Computed values

In4HgSb4Se [No. 160], uniaxial [11-20] strain of -0.8% | DFT-r2SCAN | mean atomic volume: 34.1 Å³ per atom
Ni5Fe2W [No. 139] | PET-OMat-S (machine-learned potential) | mean atomic volume: 11.6 Å³ per atom
Au4Ti [No. 87], uniaxial [110] strain of +3% | DFT-HSE06 | mean atomic volume: 17.0 Å³ per atom
ScN [No. 187] | DFT (LDA) | mean atomic volume: 11.1 Å³ per atom [lab value: ScN (Fm-3m): volume 11.46 Å³/atom (diffraction)]
AuSbS [No. 12] | PET-OMAD-S (machine-learned potential) | mean atomic volume: 22.8 Å³ per atom
PdCo4Sc5 [No. 123], ε_biax = -3% in the (001) plane | N12 | mean atomic volume: 14.6 Å³ per atom
AuYSrS3 [No. 63] | DFT-r2SCAN | mean atomic volume: 22.9 Å³ per atom
Al2CuInO4 [No. 187], uniaxial [11-20] strain of -2.25% | PET-MAD-S 1.6 (machine-learned potential) | mean atomic volume: 10.7 Å³ per atom
P3AsS6 [P21/m] | rev-vdW-DF2 | mean atomic volume: 20.6 Å³ per atom
BiBa2Li2Sb [No. 74], ε_biax = +1% in the (001) plane | DFT-PBEsol | mean atomic volume: 31.0 Å³ per atom
Ga3BN2Sb2 [No. 6] | DFT (LDA) | mean atomic volume: 16.3 Å³ per atom
TiAl2 [I41/amd] | EAM (force field) | mean atomic volume: 17.1 Å³ per atom [lab value: TiAl2 (Cmmm): volume 16.09 Å³/atom (diffraction)]
FeSbO4 [No. 109] | MACE-MPA-0 (machine-learned potential) | mean atomic volume: 11.6 Å³ per atom
palmierite-type Ba3Nb2O8 [R-3m], +1% biaxial strain in the (0001) plane | DFT-r2SCAN | mean atomic volume: 17.6 Å³ per atom [lab value: unstrained Ba3Nb2O8 (R-3m): volume 17.29 Å³/atom (diffraction)]
NbLa2KO6 [No. 146] | DFT-r2SCAN | mean atomic volume: 16.2 Å³ per atom
AgCuIn2 [P-6m2] | DFT-HSE06 | mean atomic volume: 19.7 Å³ per atom
AgTlSiSe4 [I-4] | DFT-r2SCAN | mean atomic volume: 26.5 Å³ per atom
Mn2IrCo2PdGa2 [P-4m2], +1.2% biaxial strain in the (001) plane | PET-OMat-S (machine-learned potential) | mean atomic volume: 13.3 Å³ per atom
AuAg4CuSn4 [Pm] | PET-OMat-S (machine-learned potential) | mean atomic volume: 22.0 Å³ per atom
OsKOCl4 [No. 12] | r2SCAN+D3(BJ) | mean atomic volume: 22.0 Å³ per atom
GaSe [P63/mmc] | r2SCAN-L | mean atomic volume: 25.3 Å³ per atom [lab value: GaSe (P-6m2): volume 24.14 Å³/atom (diffraction)]
Co [No. 213], ε_biax = -3% in the (110) plane | DFT-PBEsol | mean atomic volume: 10.3 Å³ per atom [lab value: unstrained Co (Fm-3m): volume 11.13 Å³/atom (diffraction)]
ZrPd5Ga [P4/mmm], +2% uniaxial strain along [001] | DFT-r2SCAN | mean atomic volume: 16.2 Å³ per atom
C2H8N2 [No. 14], under 1 GPa | rVV10 | mean atomic volume: 6.5 Å³ per atom [lab value: C2H8N2 (P21/c) at ambient pressure: volume 7.62 Å³/atom (296 K, diffraction)]
Zn2Ba2PAsO [No. 8] | DFT-r2SCAN | mean atomic volume: 22.2 Å³ per atom
Hg3BeTeSe3 [No. 8] | DFT-PBEsol | mean atomic volume: 26.9 Å³ per atom
SiGe [No. 115], ε_biax = +1.5% in the (100) plane | SCAN | mean atomic volume: 21.7 Å³ per atom
Ga2Zn2Y [No. 139] | PET-OMat-S (machine-learned potential) | mean atomic volume: 18.6 Å³ per atom
OsRbF6 [No. 166] | PBEsol0 | mean atomic volume: 16.5 Å³ per atom
Ge2N2O [Cmc21] | DFT (LDA) | mean atomic volume: 13.3 Å³ per atom [lab value: volume 13.68 Å³/atom (diffraction)]
LuBaP2O8 [No. 164], ε_biax = -1% in the (0001) plane | DFT-r2SCAN | mean atomic volume: 15.5 Å³ per atom
Cu2AlRh [No. 25], ε_biax = -2% in the (001) plane | SevenNet-0 (machine-learned potential) | mean atomic volume: 13.2 Å³ per atom